According to DFT-PBE, ScTi6Sn6 (space group P6/mmm, #191) has a theoretical bandgap energy of 0.00 eV.
At the DFT-PBE level, CuPt-ordered InGaSb2 shows a unit-cell edge length a of 4.534 Å, a lattice parameter c of 22.24 Å, a mass density of 5.385 g/cm3, an average nearest-neighbour interatomic distance of 2.735 Å, a shortest Ga–X distance (X in the first shell) of 2.688 Å and a d_max from Ga to its first coordination shell of 2.748 Å.
According to DFT-PBEsol, FeTeS (space group Pmn21, #31) (sheared by +2.25% between the [001] and [100] axes) has a theoretical minimum direct band gap of 0.483 eV.
At the DFT (LDA) level, GdAu (space group Pm-3m, #221) (at 4 gigapascals) shows a theoretical bandgap energy of 0.00 eV.
According to optB88-vdW, Cd2AsI (space group R3m, #160) (in the Cd2AsBr lattice) has a C44 of 7.75 GPa and a polycrystalline Poisson's ratio ν (Hill average) of 0.353.
According to rev-vdW-DF2, Tl2GeCl3I3 (space group R3m, #160) (biaxially strained by +1.5% in the (0001) plane) has a strain component in the direction normal to (0001) of -0.842 %.
Experimentally, AlN (P63mc) has a shear modulus of 131 GPa (ceramic, average over several tests, plate impact tests). Experimentally, AlN (hexagonal, P63mc) has a Young's modulus of 350 GPa (ceramic, approximate). At the DFT-PBE level, AlN (space group Fm-3m) shows a modulus of rigidity (Hill average) of 216.1 GPa, a Young's modulus E in the Hill approximation of 504.8 GPa, a C11 of 428.4 GPa, a C12 of 166.3 GPa and a C44 of 302.1 GPa.
According to DFT-r2SCAN, HfIr2TiO8 (space group Pm, #6) (at 8 gigapascals) has a near-Fermi-level density of states (DOS, window half-width ≈ 0.4 eV) of 0.304 states/eV per atom.
In experiments on unstrained GaN (F-43m), the highest zone-centre phonon is 552 cm⁻¹. At the DFT-PBEsol level, beta-GaN ((001) in-plane biaxial strain of +2.4%, no out-of-plane cell relaxation) (remark: without LO-TO splitting) shows a highest phonon wavenumber at q = 0 (without LO–TO splitting) of 498 cm^-1.
At the DFT-r2SCAN level, SbBPAs (space group R3m, #160) shows a DOS at the Fermi level of 0.171 states/eV per atom and a mean Fermi velocity ⟨vF⟩ of 6.477 10⁵ m/s.
At the WC level, CoPt2Ni9 (space group P4/mmm, #123) shows a total magnetic moment per atom of 0.70 μ_B/atom.
At the DFT-PBEsol level, BiAlO3 (space group P63/mmc, #194) (remark: without LO-TO splitting) shows a highest phonon wavenumber at q = 0 (without LO–TO splitting) of 809 cm^-1.
As measured, SiO2 (amorphous) has a band gap of 8.9 eV (approximate). At the DFT-r2SCAN level, fluorite-type SiO2 shows a theoretical bandgap energy of 2.68 eV.
According to DFT-PBEsol, CoP4 (space group Immm, #71) (at 6 gigapascals) has a V/N of 13.2 Å^3/atom.
According to DFT-PBE, GeSc2Te4 (space group I-4m2, #119) (remark: doubtful: the gap is so narrow that the bands may be inverted) has an average electron effective mass of 0.41 mₑ.
At the DFT-PBEsol level, In3Cu5O4 (space group Pm, #6) (at 8 gigapascals) shows a d_max from O to its first coordination shell of 1.944 Å and a volume change of -12.71 %.